First-principles data

ThGeSe (space group I4/mmm), +2.4% strain along the [100] axis, no transverse cell relaxation; WC; calculated E_g 0.00 eV
Nb2Ta3C5 (space group R3m); GGA-PBEsol; ΔH_f -0.08 eV/atom
ordered PbTi0.5Zr0.5O3 (space group Pmm2); GGA-PBE (remark: doubtful); electron band mass 1.18 m_0
TaSnS4 (space group Cmmm); GGA-PBE; calculated E_g 0.00 eV
ordered Sn0.5Si0.5O2 (space group F-43m), pressurized to 0.5 GPa; GGA-PBEsol (remark: doubtful); hole effective mass m_h* harmonically averaged over directions 2.512 m_0
WTiP2Cl2 (space group P-6m2); r²SCAN; density of states within about 0.2 eV of the Fermi energy 0.701 states/eV per atom
TaMoCuAl5 (space group P4/mmm), -3% equibiaxial strain in (001), other strain components zero; optB88-vdW; density of states within about 0.2 eV of the Fermi energy 0.334 states/eV per atom
HfTiN (space group Cmmm), +3% equibiaxial strain in (001), other strain components zero; vdW-DF-C09; density of states within about 0.2 eV of the Fermi energy 0.471 states/eV per atom
HfNbCrN3 (space group P3m1); WC; total magnetic moment per atom 0.36 μ_B/atom
Hf2W3N5 (space group R-3m); PET-OMAD-S (machine-learned potential) (remark: without LO-TO splitting); highest optical phonon frequency at Γ 567 cm-1
CdZnTe2 (space group P-4m2); PET-MAD-S 1.6 (machine-learned potential); B_0 42 GPa
SrEu3O4 (space group Pm-3m); GGA-PBE; B_0 92 GPa
Ni3Fe (space group Fm-3m); EAM (force field); V/N 11.4 Å^3/atom; vs lab value: Ni3Fe (Pm-3m): volume = 11.14 Å³/atom (diffraction)
AgAlH4 (space group I4_1/a), cell parameters taken from NaAlH4; PBEsol+D3(BJ); calculated smallest valence-to-conduction band gap at the same k-point 0.657 eV
PtPdFe2 (space group P4mm); GGA-PBE; V/N 13.9 Å^3/atom
ordered Ba0.5Sr0.5ZrO3 (space group Cmcm), biaxial ε_∥ = -1.6%, (001) plane; rigid-ion Morse (force field); V/N 14.2 Å^3/atom
Mg2SSe (space group P3m1), at 1 GPa; GGA-PBEsol; calculated E_g 2.86 eV
Zn3InAlO6 (space group R3m); r2SCAN+D3(BJ); electron band mass 0.27 m_0
ZnSiN2 (space group P2_1/c); GGA-PBE (remark: doubtful); hole effective mass m_h* harmonically averaged over directions 1.181 m_0
BeO (space group P42/mnm); LDA; calculated smallest valence-to-conduction band gap at the same k-point 7.204 eV; vs lab value: BeO (P63mc): band gap = 10.6 eV
ordered MoS0.5Se0.5Te (space group P3m1), biaxial ε_∥ = -1.5%, (0001) plane; PBE+D3(BJ); E(ε) − E(0) 6.591 meV per atom; average in-plane stress (σ_xx + σ_yy)/2 (tensile > 0) -3.253 GPa
Hf3VCN3 (space group Amm2); MACE-MPA-0 (machine-learned potential); ΔH_f -1.45 eV/atom
scheelite-type HfGeO4, -1.5% strain along the [100] axis, no transverse cell relaxation; PET-OMat-S (machine-learned potential); E(ε) − E(0) 3.150 meV per atom; uniaxial stress (tension positive) -6.383 GPa
TaWC2 (space group P-6m2); GGA-PBEsol; mass density 13.06 g/cm3; average nearest-neighbor distance ⟨d_NN⟩ 2.101 Å; a 3.639 Å; c lattice constant 4.313 Å; mean W-site bond distance (CN = 5) 2.123 Å